{"compound": "GaBP2", "space_group": "P-4m2", "system": "in the unit cell of AlBP2", "method": "PET-OMAD-S (machine-learned potential)", "remark": "without LO-TO splitting", "maximum zone-center phonon frequency (no LO-TO splitting) [1/cm]": 654}
{"compound": "2H-InCuO2", "space_group": "P63/mmc", "system": "(0001) in-plane biaxial strain of -3.6%, no out-of-plane cell relaxation", "method": "DFT (PBEsol)", "remark": "without LO-TO splitting", "maximum zone-center phonon frequency (no LO-TO splitting) [1/cm]": 773, "experiment": "unstrained InCuO2 (3-layer polytype, R-3m): highest zone-centre phonon = 678 cm⁻¹ (powder, Raman)"}